{"compound": "monoclinic ordered Si0.5Ge0.375Sn0.125", "space_group": "Cm, monoclinic", "system": "+2.4% uniaxial deformation along [010]", "method": "PET-MAD-S 1.6 (machine-learned potential)", "volume [A^3/atom]": 23.0}
{"compound": "alpha-quartz SiO2", "system": "at 20 GPa", "method": "non-SCC DFTB (tight binding)", "lowest optical phonon frequency at Γ (imaginary shown as negative) [1/cm]": 144.9}
{"compound": "monoclinic ordered W0.5Mo0.5S1.75Se0.25", "space_group": "Cm, monoclinic", "method": "MACE-MPA-0+D3(BJ) (machine-learned potential)", "remark": "without LO-TO splitting", "highest Γ-point phonon frequency [1/cm]": 462}
{"compound": "rhombohedral La2GeI2", "space_group": "R-3m, rhombohedral", "method": "r2SCAN+rVV10", "volume [A^3/atom]": 37.7, "measured": "volume 37.51 Å³/atom (diffraction)"}
{"compound": "rhombohedral gallium tin nitride GaSnN2", "space_group": "R-3m, rhombohedral", "system": "at 7.5 GPa", "method": "PBE", "lattice parameter a [Å]": 3.206, "cell length c [Å]": 15.82, "theoretical density [g/cm3]": 7.658, "nearest-neighbor distance averaged over all atoms [Å]": 2.235}
{"compound": "cubic ruthenium nickel germanide RuNi2Ge", "space_group": "Fm-3m, cubic", "method": "vdW-DF", "average DOS within approximately ±0.2 eV of the Fermi level [states/eV per atom]": 1.430, "mean Fermi velocity ⟨v_F⟩ [10⁵ m/s]": 1.642}
{"compound": "GaAl6BSb8", "space_group": "P-42m", "method": "PET-OMAD-S (machine-learned potential)", "incompressibility [GPa]": 55}
{"compound": "rhombohedral KHP2O6", "space_group": "R32, rhombohedral", "method": "PBEsol", "electron effective mass [m_0]": 0.19}
{"compound": "cubic CoTi intermetallic", "space_group": "Pm-3m, cubic", "method": "optB86b-vdW", "volume [A^3/atom]": 12.8}
{"compound": "trigonal ordered Sn0.5Si0.5C", "space_group": "P3m1, trigonal", "system": "-3% uniaxial deformation along [0001]", "method": "PBEsol", "lattice parameter a [Å]": 3.340, "cell length c [Å]": 15.92, "theoretical density [g/cm3]": 5.534, "nearest-neighbor distance averaged over all atoms [Å]": 1.961, "minimum first-shell coordination distance d_min of Sn [Å]": 2.081, "longest Sn bond length in the first coordination shell [Å]": 2.153}
{"compound": "tetragonal Ru2Ni intermetallic", "space_group": "P4/nmm, tetragonal", "system": "(100) in-plane biaxial strain of -2%", "method": "r2SCAN", "average DOS within approximately ±0.2 eV of the Fermi level [states/eV per atom]": 1.218, "elastic strain energy [meV per atom]": 18.83, "average in-plane normal stress (+ tensile, − compressive) [GPa]": -11.80}
{"compound": "Hf3ZrO8", "space_group": "P-4m2", "system": "+0.8% biaxial strain in the (100) plane", "method": "PBEsol", "cell length c [Å]": 10.39, "theoretical density [g/cm3]": 9.446, "nearest-neighbor distance averaged over all atoms [Å]": 2.069, "minimum first-shell coordination distance d_min of Zr [Å]": 2.065, "longest Zr bond length in the first coordination shell [Å]": 2.079, "ε_⊥ (normal to the (100) plane) [%]": -0.614}
{"compound": "orthorhombic scandium lead niobium oxide ScPb2NbO6", "space_group": "Pmm2, orthorhombic", "method": "PBE", "remark": "doubtful", "harmonic average of the effective mass of holes over crystal directions [m_0]": 0.584}
{"compound": "kagome LuMn6Sn6", "space_group": "P6/mmm, hexagonal", "system": "FM ordering", "method": "PBEsol", "net spin moment [μB per atom]": 1.01}
{"compound": "cubic calcium strontium iridium oxide Ca2SrIrO6", "space_group": "Fm-3m, cubic", "method": "MACE-MPA-0 (machine-learned potential)", "formation energy per atom [eV/atom]": -1.96}
{"compound": "hexagonal ReWS2Se2", "space_group": "P-6m2, hexagonal", "system": "+1% uniaxial deformation along [1-100]", "method": "LDA", "electronic DOS g(E_F) [states/eV per atom]": 0.410}
{"compound": "tetragonal LaC2", "method": "PET-OMAD-S (machine-learned potential)", "lowest optical phonon frequency at Γ (imaginary shown as negative) [1/cm]": 174.2}
{"compound": "CaB2SnO6", "space_group": "R-3", "method": "PBE", "theoretical density [g/cm3]": 4.019, "nearest-neighbor distance averaged over all atoms [Å]": 1.559, "lattice parameter a [Å]": 4.919, "cell length c [Å]": 16.35, "⟨d⟩ from the Ca site to its 6 NNs [Å]": 2.400, "measured": "density 4.2 g/cm³ (nordenskioldine, dolomite type, measured specific gravity), a = 4.862, c = 15.95 Å (nordenskiöldine, dolomite type, X-ray powder diffraction)"}
{"compound": "cubic SrTiO3", "method": "PBEsol", "theoretical density [g/cm3]": 5.152, "nearest-neighbor distance averaged over all atoms [Å]": 2.109, "lattice parameter a [Å]": 3.896, "shortest Ti–X distance (X any atom) [Å]": 1.948, "measured": "density 5.13 g/cm³ (isometric, single crystal), a = 3.905 Å (cubic perovskite, bulk)"}
{"compound": "tetragonal RhCo2Pt3 intermetallic", "space_group": "P4/mmm, tetragonal", "system": "+0.5% uniaxial deformation along [100]", "method": "PBE", "cell length c [Å]": 11.35, "theoretical density [g/cm3]": 15.94, "nearest-neighbor distance averaged over all atoms [Å]": 2.659, "minimum first-shell coordination distance d_min of Pt [Å]": 2.642, "longest Pt bond length in the first coordination shell [Å]": 2.782, "mean transverse normal strain [%]": -0.144}
{"compound": "hexagonal Ti2SiPb", "space_group": "P-6m2, hexagonal", "system": "(0001) in-plane biaxial strain of -1.5%", "method": "PBEsol", "ε_⊥ (normal to the (0001) plane) [%]": 1.502}
{"compound": "hexagonal gadolinium silver tin telluride Gd3AgSnTe7", "space_group": "P63, hexagonal", "method": "PBE+U", "lattice parameter a [Å]": 11.30, "cell length c [Å]": 6.771}
{"compound": "ordered SbOCl0.5Br0.5", "system": "sheet, uniaxially strained in-plane by +4.8%, normal to a shortest lattice vector", "method": "PBEsol", "remark": "doubtful", "elastic strain energy [meV per atom]": 7.663}
{"compound": "orthorhombic zirconium niobium titanium silicide Zr3NbTi4Si8", "space_group": "Pmm2, orthorhombic", "system": "(010) in-plane biaxial strain of +2.4%", "method": "PET-MAD-S 1.6 (machine-learned potential)", "elastic strain energy [meV per atom]": 9.096, "average in-plane normal stress (+ tensile, − compressive) [GPa]": 3.171}
{"compound": "trigonal NiCo5Pd2 intermetallic", "space_group": "P3m1, trigonal", "method": "LDA", "volume [A^3/atom]": 11.2}
{"compound": "GeSi3", "space_group": "R3m", "system": "+2% biaxial strain in the (0001) plane, other dimensions held", "method": "GFN1-xTB (tight binding)", "lowest optical phonon frequency at Γ (imaginary shown as negative) [1/cm]": 82.12}
{"compound": "monoclinic indium gallium aluminum arsenide InGaAlAs3", "space_group": "Cm, monoclinic", "method": "PBE", "computed minimum direct band gap [eV]": 0.554}
{"compound": "trigonal GeGa4Te7", "space_group": "P-3m1, trigonal", "method": "vdW-DF", "volume [A^3/atom]": 30.8}
{"compound": "rhombohedral zinc tin nitride ZnSnN2", "space_group": "R3m, rhombohedral", "system": "(0001) in-plane biaxial strain of +2%", "method": "HSE06", "computed band gap [eV]": 0.00}
{"compound": "orthorhombic Ru7Ni3 intermetallic", "space_group": "Amm2, orthorhombic", "system": "(100) in-plane biaxial strain of -0.8%", "method": "PBE", "volume [A^3/atom]": 12.9}
{"compound": "hexagonal ReSeTe", "space_group": "P-6m2, hexagonal", "method": "rVV10", "average DOS within approximately ±0.2 eV of the Fermi level [states/eV per atom]": 0.858, "DOS spin polarization near E_F [%]": 13.91, "highest spin moment of any atom [μB]": 0.512}
{"compound": "monoclinic Lu4PO4Cl", "space_group": "C2/m, monoclinic", "method": "SevenNet-0 (machine-learned potential)", "volume [A^3/atom]": 16.6}